Calculations on orthorhombic Rb2LiAs (Cmcm, #63) with PET-MAD-S 1.6+D3(BJ) (machine-learned potential) (remark: without LO-TO splitting) yield a top zone-centre optical mode of 497 cm-1.
Calculations on a neutral vacant silicon site (VSi) in trigonal Sc3NiGa3Si2 (P31m, #157) (27-atom supercell) with r²SCAN yield an average outward displacement of the defect's nearest neighbors of -0.052 Å and a maximum host-atom displacement Δr_max of 0.079 Å.
With rMS-RPBEl, we obtain for trigonal AuSnBi (P3m1, #156) a N(E) within ~0.4 eV of EF of 0.505 states/eV per atom.
Calculations on the orthorhombic ZrRuAl(100) surface (Cmcm, #63) (film 8.2 angstroms in thickness) with HSE06 yield a N(E) within ~0.2 eV of EF of 0.412 states/eV per atom.
With PBEsol, we obtain for a (110) slab of orthorhombic Cr3C2 (trichromium dicarbide) (Cmcm, #63) (film 5.3 angstroms in thickness) a N(E) within ~0.2 eV of EF of 0.826 states/eV per atom.
With r²SCAN, we obtain for the monoclinic PtSeTe(010) surface (P21/m, #11) (film 9.8 angstroms in thickness) (remark: doubtful: it includes the strain energy of another functional's geometry) a γ_surf of 0.88 J/m².
With PBEsol, we obtain for tetragonal BeHg3Te4 (I-42m, #121) a formation energy from the elements of -0.18 eV/atom.
Experiment gives UO3 (P-3m1) a band gap of 2.26 eV (film, UV-vis spectroscopy). Calculations on alpha-UO3 (P-3m1) with r²SCAN yield a computed largest energy gap near the Fermi level of 2.036 eV and a computed energy of the lowest unoccupied state relative to the highest occupied state of 2.036 eV.
Calculations on hexagonal NbSe2 (niobium(IV) selenide) (P63/mmc, #194) with HISS yield a N(E) within ~0.4 eV of EF of 0.504 states/eV per atom.
With PBEsol, we obtain for a (110)-cut slab of TaNiAl2 (roughly 8 angstroms thick, using the ordered phase's crystallographic axes, outermost aluminum atoms replaced by titanium) an average nearest-neighbor distance of 2.515 Å, a vertical height h between the lowest and highest atoms of 6.346 Å and a substituent–host nearest-neighbor distance in the film of 2.520 Å.
Calculations on the tetragonal Cs2NbSeCl5(100) surface (I4mm, #107) (film 14.6 angstroms in thickness) with HSE12 yield a conduction band minimum below the vacuum level of 4.05 eV.
Calculations on a (010)-cut slab of Cu2SnS3 (dicopper tin trisulfide) (roughly 11 angstroms thick, using the ordered phase's crystallographic axes, outermost sulfur atoms replaced by oxygen) with PBEsol yield a WF of 4.63 eV.
With HSE06, we obtain for a silver dopant on an iridium site (AgIr) (site 1 of 3) in orthorhombic La2ScIr4Sb3 (C222, #21) (1 of 12 replaced) a substitution energy E_sub of 1.02 eV.
With HSE06, we obtain for the rhombohedral Co2PtNi3(0001) surface (R-3m, #166) (film 12.4 angstroms in thickness) (remark: doubtful: the cells may be in different spin or electronic states, so their differences needn't come from the stated change) a magnetic moment of 1.22 Bohr magnetons per atom.
Calculations on orthorhombic Ti2HfIr2CoAlGa (I212121, #24) with r²SCAN yield a N(E) within ~0.4 eV of EF of 0.675 states/eV per atom and a formation energy referenced to the P-4m2 phases of Ti2HfIr2CoAl2 and Ti2HfIr2CoGa2 of 2.868 meV atom⁻¹.
Calculations on orthorhombic BaLaSi2 (Cmcm, #63) with PBEsol yield a formation energy from the elements of -0.65 eV/atom.
Calculations on a lutetium dopant on an yttrium site (LuY) in rhombohedral YSc2Pd4Zn (R-3m, #166) (1 of 4 replaced) with r²SCAN+SOC yield a substitution energy E_sub of -0.12 eV.
Calculations on a tungsten dopant on a copper site (WCu) in chalcopyrite-type CuPN2 (1 of 8 replaced) with optPBE-vdW (remark: doubtful) yield a net magnetic moment of the simulation cell (spin only) of 0.997 μ_B and a maximum atom-resolved spin moment of 0.607 μ_B.
Calculations on a bromine dopant on a selenium site (BrSe) in tetragonal MgCdSe2 (P-4m2, #115) (1 of 16 replaced) with LDA yield a computed largest energy gap near the Fermi level of 1.228 eV and a computed energy of the lowest unoccupied state relative to the highest occupied state of 0.000 eV.
Calculations on a neutral vacant chromium site (VCr) in hexagonal Ta4Cr3 (P6/mmm, #191) (28-atom supercell) with r²SCAN yield a N(E) within ~0.4 eV of EF of 0.910 states/eV per atom.
Calculations on an antimony dopant on a molybdenum site (SbMo) in MAX-phase Mo2GaC (1 of 16 replaced) with r²SCAN yield a N(E) within ~0.4 eV of EF of 0.572 states/eV per atom.
With PET-MAD-S 1.6 (machine-learned potential), we obtain for tetragonal Nb2Rh (I4/mcm, #140) (remark: without LO-TO splitting) a top zone-centre optical mode of 277 cm-1.
Calculations on monoclinic Fe4NiIn2 (C2/m, #12) with PBEsol yield a N(E) within ~0.4 eV of EF of 0.620 states/eV per atom, a spin polarisation in the vicinity of the Fermi level of -14.36 % and a maximum atom-resolved spin moment of 2.410 μ_B.
With r²SCAN+D3(BJ), we obtain for a (11-20) slab of hexagonal AlB2 (aluminium diboride) (P6/mmm, #191) (film 7.5 angstroms in thickness) a WF of 4.96 eV.